When La3Ni2Ge2 (space group Immm) is calculated with DFT (r2SCAN), the atomic volume is 23.7 Å3/atom. When Li2CdO2 (space group P-3m1) is calculated with DFT (r2SCAN), the atomic volume is 10.1 Å3/atom. Measurements on LaSi (Pnma) find a volume of 25.16 Å³/atom (diffraction). We ran DFT (r2SCAN) on FeB-type LaSi (space group Pnma, No. 62) and found that its atomic volume is 25.9 Å3/atom. When Y2AuS (space group Cmcm, No. 63) is calculated with DFT (r2SCAN), the atomic volume is 22.8 Å3/atom. When ScAl2CON (space group R3m, No. 160) is calculated with DFT (r2SCAN), the atomic volume is 11.2 Å3/atom. We ran DFT (r2SCAN) on Ca2Cu2Sn (space group Cmmm, No. 65) and found that its atomic volume is 22.3 Å3/atom. When MgIn2Cl4 (space group Pbam, No. 55) is calculated with DFT (r2SCAN), the atomic volume is 27.1 Å3/atom. We ran r2SCAN+rVV10 on In2AlAsS3 (space group Cm, No. 8) and found that its atomic volume is 26.1 Å3/atom. Experiment gives SiP (Cmc21) a volume of 20.64 Å³/atom (293 K, diffraction). When SiP (space group R3m, No. 160) is calculated with DFT (r2SCAN), the atomic volume is 21.5 Å3/atom. When YPt2B (space group P6222, No. 180) is calculated with DFT (r2SCAN), the atomic volume is 16.3 Å3/atom. Experiment gives InVO4 (Cmcm) a volume of 13.53 Å³/atom (diffraction). We ran DFT (r2SCAN) on InVO4-V and found that its atomic volume is 11.0 Å3/atom. When CsPO3 (space group P21/c) is calculated with DFT (r2SCAN), the atomic volume is 18.7 Å3/atom. When TaZn2Al (space group P4/mmm, No. 123) is calculated with DFT (r2SCAN), the atomic volume is 14.9 Å3/atom. We ran DFT (r2SCAN) on hexagonal HfRuP and found that its atomic volume is 14.9 Å3/atom. In the lab, VFe (Pm-3m) shows a volume of 12.32 Å³/atom (diffraction). We ran DFT (r2SCAN) on VFe (space group Pm-3m, No. 221) and found that its atomic volume is 12.6 Å3/atom. When Ti3Ta2C5 (space group C2/m) is calculated with DFT (r2SCAN), the atomic volume is 10.6 Å3/atom.